fassinaite (Pb2(CO3)(S2O3)): theory against experiment

### Density
| source | value | notes |
|---|---|---|
| DFT (r2SCAN) | 5.89 g/cm³ | calculated |
| measured | 5.947 g/cm³ | fassinaite, calculated from lattice parameters, X-ray |

### Volume
| source | value | notes |
|---|---|---|
| DFT (r2SCAN) | 15.04 Å³/atom | calculated |
| measured | 14.94 Å³/atom | diffraction |
| measured | 14.89 Å³/atom | diffraction |
| measured | 14.92 Å³/atom | diffraction |